Calculations on α-arsenic triselenide with r2SCAN+rVV10 yield a per-axis rms displacement of As atoms from equilibrium at 298 K of 0.128 Å and a per-axis rms displacement of Se atoms from equilibrium at 298 K of 0.135 Å.

With r2SCAN, we obtain for Bi 4f core electrons in BiSc3S6 in No. 11 (reference: bismuth, in space group 166) a core-level binding energy referenced to the VBM of 157.70 eV, a XPS chemical shift of 0.70 eV, an initial-state shift of 0.19 eV and a final-state part of the XPS binding energy shift of 0.51 eV.

With HSE06, we obtain for electrons in DyAs in Fm-3m a maximum PF/τ at 300 K of 2.0 ×10¹⁰ W/(m K² s), a maximum PF/τ at 600 K of 7.6 ×10¹⁰ W/(m K² s) and a maximum PF/τ at 900 K of 16 ×10¹⁰ W/(m K² s).

With r2SCAN, we obtain for Mg(NO3)2 in Pa-3 a Mg phonon band center of 295 cm⁻¹, a N phonon band center of 964 cm⁻¹ and an O phonon band center of 499 cm⁻¹.

Calculations on cubic boron arsenide with r2SCAN yield a one-dimensional root-mean-square displacement of boron at 0 K of 5.3 pm, a one-dimensional root-mean-square displacement of boron at 300 K of 6.5 pm, a one-dimensional root-mean-square displacement of arsenic at 0 K of 3.3 pm and a one-dimensional root-mean-square displacement of arsenic at 300 K of 5.4 pm.

With HSE06 + SOC, we obtain for mobile holes (h⁺) in double perovskite NaBa2IO6 a maximum PF/τ at 300 K of 32 ×10¹⁰ W/(m K² s), a maximum PF/τ at 600 K of 47 ×10¹⁰ W/(m K² s) and a maximum PF/τ at 900 K of 50 ×10¹⁰ W/(m K² s).

Calculations on Ca2Ga2Se2S3 in No. 164 (temperature: 600 K) with r2SCAN+rVV10 yield a frequency below which phonons contribute 50% of κ_L in 100 nm grains of 71 cm⁻¹ and a frequency below which phonons contribute 90% of κ_L in 100 nm grains of 135 cm⁻¹.

Calculations on niobium tin carbide MAX phase in No. 194 with r2SCAN yield a thermal expansion coefficient along the a axis at 300 K of 5.4 ppm/°C, an α_b (300 K) of 5.4 ppm/°C and a coefficient of thermal expansion (CTE) in the c direction at 300 K of 12.1 ppm/°C. As measured, it has a linear thermal expansion coefficient of 6.6 10⁻⁶/K (powder, in the basal plane, 298 to 1073 K, high-temperature X-ray diffraction) and a linear thermal expansion coefficient of 14.5 10⁻⁶/K (powder, along c, 298 to 1073 K, high-temperature X-ray diffraction).